Crystal & Symmetry & Case & Functional & Remark & Result & experimental value \\
\hline
Al₃BN₂P₂ & P4̄m2, #115 & +0.8% uniaxial strain along [001] & r2SCAN & - & calculated E_gap 0.61 eV & - \\
W₂RuPt & Pmm2, #25 & - & PBE & - & electronic density of states near the Fermi level (within about 0.2 eV) 0.787 states/eV per atom; mean Fermi velocity ⟨vF⟩ 4.103 10⁵ m/s & - \\
TaMo₂ & Fmmm, #69 & - & PBEsol & - & electronic density of states near the Fermi level (within about 0.2 eV) 0.506 states/eV per atom; mean Fermi velocity ⟨vF⟩ 7.818 10⁵ m/s; GH 108.1 GPa; Hill Young's modulus EH 284.5 GPa; polycrystalline Poisson's ratio ν (Hill average) 0.316; longitudinal sound velocity vl (polycrystalline) 5.588 km/s & - \\
epsilon-HfH₂ & I4/mmm, #139 & - & PBEsol & - & (ρλ)_ab 19.32 10⁻¹⁶ Ω m²; product of resistivity and electron mean free path along the c direction 17.85 10⁻¹⁶ Ω m²; polycrystalline Poisson's ratio ν (Hill average) 0.394; longitudinal sound velocity vl (polycrystalline) 4.140 km/s; speed of sound (shear waves, polycrystal) 1.731 km/s; Debye temperature from elastic constants 286.0 K & - \\
NaTl-type LiZn & - & - & PBEsol & - & volume per atom 13.9 Å3/atom & volume = 15.14 Å³/atom (diffraction) \\
YNi₂B₂C & I4/mmm, #139 & -3% biaxial strain in the (001) plane, other dimensions held & r2SCAN & - & product of resistivity and electron mean free path along the c direction 9.379 10⁻¹⁶ Ω m²; ΔE vs. the undeformed cell 29.56 meV atom⁻¹; half-trace of the in-plane stress tensor (compression negative) -15.98 GPa & - \\
CaZn2Sb2 & P-3m1 & - & PBEsol & - & heat of formation -0.43 eV/atom & - \\
trigonal Mg₃Sb₂ & - & -1% uniaxial strain along [11-20] & PET-MAD-S 1.6+D3(BJ) (machine-learned potential) & without LO-TO splitting & top zone-centre optical mode 255 1/cm & - \\
BeZnS₂ & P3m1, #156 & +3% uniaxial strain along [0001], other dimensions held & HSE06@PBE & - & calculated smallest valence-to-conduction band gap at the same k-point 4.117 eV & - \\
ordered Ga₀.₅Al₀.₅P & P4̄m2, #115 & - & optB88-vdW & - & direction-averaged hole mass mh (harmonic mean) 0.270 m_e & - \\
Föppl-structure LiO & - & at 4.5 GPa & r2SCAN+rVV10 & - & volume per atom 7.5 Å3/atom & LiO (P63/mmc) at ambient pressure: volume = 8.37 Å³/atom (diffraction) \\
AgCuSn2 & P-3m1 & - & PET-OMat-S (machine-learned potential) & - & lowest ω_opt(Γ) (< 0 if imaginary) 77.51 1/cm & - \\
B1 CdO & - & - & PBEsol & doubtful & electronic density of states near the Fermi level (within about 0.2 eV) 0.044 states/eV per atom & - \\
TiWCN & P4/mmm, #123 & - & MACE-MPA-0 (machine-learned potential) & - & heat of formation -0.61 eV/atom & - \\
IrCu & P6̄m2, #187 & - & r2SCAN & - & incompressibility 258 GPa & - \\
tetragonal CsO2 & I4/mmm & +3% biaxial strain in the (110) plane & PBE & - & calculated E_gap 0.00 eV & - \\